Computed values

At the MACE-MPA-0 (machine-learned potential) level, trigonal Cu2ScAlO4 [P-3m1] shows a B0 of 136 GPa.
At the Stillinger-Weber (force field) level, orthorhombic HgCd2S2Se [Imm2] shows a B0 of 59 GPa.
According to DFT-r2SCAN, cubic Au [Fm-3m] has a B0 of 156 GPa. Experiment gives it a bulk modulus of 173.2 GPa (298 K, isothermal).
According to PET-MAD-S 1.6 (machine-learned potential), trigonal Hg6SSe5 [P3m1] has a B0 of 48 GPa.
At the DFT-PBEsol level, tetragonal Ga5InN6 [P4/mmm] shows a B0 of 211 GPa.
At the PET-OMAD-S (machine-learned potential) level, orthorhombic SrTiPt2Ga2 [Imm2] shows a B0 of 95 GPa.
According to DFT-PBEsol, Hf2GeSiO8 [I-4] has a B0 of 246 GPa.
According to DFT-PBEsol, β-NiAl has a B0 of 174 GPa. In experiments on it, the bulk modulus is 158 GPa.
According to GFN1-xTB (tight binding), AgCu2Cl3 [I-4m2] has a B0 of 54 GPa.
According to PET-OMAD-S (machine-learned potential), trigonal GeSi7C8 [P3m1] has a B0 of 209 GPa.
At the PET-OMAD-S (machine-learned potential) level, tetragonal Li4SnO4 [I4/m] shows a B0 of 62 GPa.
According to MACE-MPA-0 (machine-learned potential), orthorhombic Hf4TiC5 [Immm] has a B0 of 270 GPa.
At the rVV10 level, NbWTe4 [P-6m2] shows a B0 of 39 GPa.
According to WC, trigonal NaGe2 [P-3m1] has a B0 of 32 GPa.
At the DFT-PBEsol level, OsTeSe [Pmn21] shows a B0 of 145 GPa.
According to DFT (LDA), hexagonal BP [P63/mmc] has a B0 of 74 GPa. As measured, BP (F-43m) has a bulk modulus of 173 GPa.